## InAl3B2P6 in P3m1
PBEsol results
mean atomic volume: 18.0 A^3/atom

## Pb2SnS2Se in P3m1
r2SCAN results
mean atomic volume: 26.9 A^3/atom

## LiNbO3-type MgTiO3
HSE06 results
mean atomic volume: 10.1 A^3/atom
measured: MgTiO3 (R-3): volume = 10.26 Å³/atom (diffraction)

## Mg2BrI3 in Pm, -1.5% uniaxial strain along [010]
r²SCAN+D3(BJ) results
mean atomic volume: 32.4 A^3/atom

## CdHgZn2S4 in Cm
MACE-MPA-0+D3(BJ) (machine-learned potential) results
mean atomic volume: 22.4 A^3/atom

## trigonal PSI in P3m1
r²SCAN+D3(BJ) results
mean atomic volume: 24.5 A^3/atom

## MgZn5Se6 in Pmm2
N12 results
mean atomic volume: 23.0 A^3/atom

## orthorhombic Mg3CdO4 in Pmmm
PBEsol results
mean atomic volume: 10.4 A^3/atom

## orthorhombic Al5PAs2Sb2 in Imm2
PBEsol results
mean atomic volume: 24.7 A^3/atom

## wadsleyite (Mg2SiO4) in Imma
r2SCAN results
mean atomic volume: 9.6 A^3/atom
measured: volume = 9.61 Å³/atom (diffraction)

## AgAlS2 in R-3m
HSE06 results
mean atomic volume: 19.7 A^3/atom
measured: AgAlS2 (P3m1): volume = 18.14 Å³/atom (diffraction)

## Ba2MgAl7 in P-4m2
SevenNet-0 (machine-learned potential) results
mean atomic volume: 24.6 A^3/atom

## orthorhombic LaAlTa2O8 in Cmmm
r2SCAN results
mean atomic volume: 12.5 A^3/atom

## rhombohedral Al2Se3 in R-3c
PET-OMat-S (machine-learned potential) results
mean atomic volume: 21.1 A^3/atom
measured: Al2Se3 (Cc): volume = 24.63 Å³/atom (diffraction)

## monoclinic GaAl3P3Sb in Cm, under 4 GPa pressure
PBEsol results
mean atomic volume: 21.3 A^3/atom

## cubic Mg3HgS4 in P-43m, under 3 GPa pressure
PBEsol+D3(BJ) results
mean atomic volume: 21.9 A^3/atom